Simulation summary

[WC] monoclinic WHf₃S₄Se₄ [Cm], Cm order with 33% unlike pairs (remark: doubtful: it includes the strain energy of another functional's geometry): energy of formation = -1.3 eV per atom
[r2SCAN] orthorhombic TaCo₆Ti₅ [Cmmm]: energy of formation = -0.4 eV per atom
[HSE06+D3(BJ)] SrClI [C2/m] (remark: doubtful: it includes the strain energy of another functional's geometry): energy of formation = -2.5 eV per atom
[RPA@r²SCAN] orthorhombic Hf₂TaNiSi₄ [Pmm2]: energy of formation = -0.3 eV per atom
[MACE-MPA-0 (machine-learned potential)] orthorhombic C₁₀H₆N₄O₄ [Fmmm] (remark: doubtful: it includes the strain energy of another functional's geometry): energy of formation = -0.4 eV per atom
[PBEsol] orthorhombic TiAg [Imma]: energy of formation = 0.1 eV per atom [experimental value: TiAg (P4/nmm): formation enthalpy = -3.199 kJ/mol (powder, direct synthesis calorimetry)]
[HSE06] orthorhombic NbRuCoAl [Pmmm]: energy of formation = -0.6 eV per atom
[r²SCAN+rVV10] tetragonal GeSe₂ [P4₁2₁2]: energy of formation = -0.2 eV per atom [experimental value: GeSe2 (phase not stated): formation enthalpy = -93.2 kJ/mol (298.15 K)]